We ran r2SCAN meta-GGA on rhombohedral Ga$_7$Te$_{10}$ (R32) (remark: doubtful: it includes the strain energy of another functional's geometry) and found that its enthalpy of formation is -0.40 eV per atom. Measurements on Ga7Te10 (R32) find a formation enthalpy of -958 kJ/mol (relying on a tabulated enthalpy of Ga₂Te₃, at 298 K, by the electromotive force method).
We ran GGA-PBEsol on orthorhombic MgHg$_2$S$_3$ (Cmc2$_1$) and found that its enthalpy of formation is -0.58 eV per atom.
We ran r²SCAN+D3(BJ)-ATM+SOC on La6GaSb2 (P-62m) (remark: doubtful: it includes the strain energy of another functional's geometry) and found that its enthalpy of formation is -0.86 eV per atom.
When tetragonal Fr$_2$RbNbTe$_4$ (I$\bar{4}$2m) is calculated with r²SCAN+SOC (remark: doubtful: it includes the strain energy of another functional's geometry), the enthalpy of formation is -0.97 eV per atom.
We ran DFT-LDA on tetragonal BaCuGa$_3$ (I4mm) (remark: doubtful: it includes the strain energy of another functional's geometry) and found that its enthalpy of formation is -0.37 eV per atom.
When monoclinic KHO (P2$_1$/c) is calculated with GGA-PBEsol, the enthalpy of formation is -1.39 eV per atom. As measured, KHO (P21/m) has a formation enthalpy of -425 kJ/mol (298 K).
When rhombohedral Pt$_6$Ga$_8$Ge (R$\bar{3}$) is calculated with r2SCAN meta-GGA, the enthalpy of formation is -0.59 eV per atom.
We ran r²SCAN+SOC on trigonal Nb$_2$W$_2$CN$_3$ (P3m1) and found that its enthalpy of formation is -0.74 eV per atom.